- wakefieldite (yttrium orthovanadate), neutral vanadium on the Y site, 36-atom cell: GGA-PBEsol average outward relaxation of the first-neighbor shell around the defect -0.061 Å, largest host-atom relaxation distance 0.467 Å
- zinc-blende SiGe (F-43m), (110) surface, 7.8 Å film, hydrogen-capped: GGA-PBE ionization potential 4.33 eV
- YAl2In2N5 (R3m), neutral N vacancy (next to 6 In), 40-atom cell: DFT-LDA computed widest gap in the density of states around E_F 0.367 eV, computed E_gap (HOMO-LUMO) 0.000 eV
- Hf2VS3Te3 (Cm), ultrathin sheet, 1 layer: DFT-LDA (remark: doubtful: the average over energy may be far from the value at the Fermi level itself, and can even change the other way) density of states within about 0.2 eV of the Fermi energy 0.725 states/eV per atom
- NiCu2(010) surface (Immm), 10.6 Å film: r2SCAN meta-GGA average nearest-neighbor distance 2.464 Å, film thickness (nucleus to nucleus) 8.786 Å, shortest interatomic distance 2.452 Å
- NiCuSi(110) surface (F-43m), 9.5 Å film: revPBE surface energy 1.35 J/m^2
- arsenic telluride (C2/m), neutral Te vacancy (site 1 of 3), 30-atom cell, Te-rich: DFT-LDA (remark: doubtful: it includes the strain energy of another functional's geometry) formation energy 1.58 eV
- NiCuAl3 (P3m1), (11-20) surface, 6.2 Å film: GGA-PBE density of states within about 0.2 eV of the Fermi energy 0.368 states/eV per atom
- lithium hexafluorozirconate(10-10) surface (P-31m), 4.3 Å film: DFT-LDA ionization potential 8.77 eV
- Ti3Pt3Ge2Si (P3m1): GGA-PBE bulk modulus 156 GPa
- MgO (Fm-3m), (110) surface, 9.0 Å film: HSE06 hybrid DFT electron affinity 2.14 eV [observed: MgO (Fm-3m): electron affinity 1.2 eV]
- iridium(III) bromide (C2/m), ultrathin sheet, 2 layers: PBE+D3(BJ) energy of cleavage 0.27 J/m^2
- MnP-type palladium monosilicide (Pnma): r2SCAN meta-GGA density of states within about 0.2 eV of the Fermi energy 0.223 states/eV per atom
- SnSiO4 (C2221): SevenNet-l3i5 (machine-learned potential) ΔH_f -2.04 eV/atom
- ordered MnSb0.5As0.5 (P-6m2): GGA-PBE volume 18.0 Å3/atom
- Pd5Ni (P-3m1), Cd replacing Pd (site 1 of 3), 1 in 20: GGA-PBE a-axis length 2.776 Å, unit cell dimension c 13.37 Å, mean distance between the dopant and its 12 nearest neighbours 2.811 Å, volume change per atom 1.011 %
- ordered AlP0.25As0.75 (R3m), Se replacing P, 1 in 4: GGA-PBEsol computed widest gap in the density of states around E_F 0.929 eV, computed E_gap (HOMO-LUMO) 0.000 eV
- Pt3Ni4(100) surface (C2/m), 10.7 Å film: r2SCAN meta-GGA E_vac − E_F 5.12 eV
- CaS (I4/mmm), neutral Ca vacancy, under -1.5% of biaxial strain in the (001) plane, 32-atom cell: GGA-PBE average outward relaxation of the first-neighbor shell around the defect 0.068 Å, largest host-atom relaxation distance 0.100 Å
- Ga2ScN3 (P63mc), As substituting for N (next to 3 Ga and 1 Sc), 1 in 24: vdW-DF-cx computed widest gap in the density of states around E_F 0.766 eV, computed E_gap (HOMO-LUMO) 0.766 eV
- Rh2O3(II)-type alumina: MACE-MPA-0 (machine-learned potential) volume 8.5 Å3/atom [observed: Al2O3 (R-3c): volume 8.47 Å³/atom (diffraction)]
- NaMnP(100) surface (P4/nmm), 3.8 Å film: DFT-LDA net spin moment 0.92 μB per atom
- RbO3Br (R3m), (11-20) surface, 9.2 Å film: r2SCAN meta-GGA electron affinity 2.22 eV
- BiSb3SeS3Te2, ultrathin sheet: GGA-PBE E_mix (reference: BiSb3Se4Te2 and BiSb3S4Te2 sheets of the same type) -1.144 meV/atom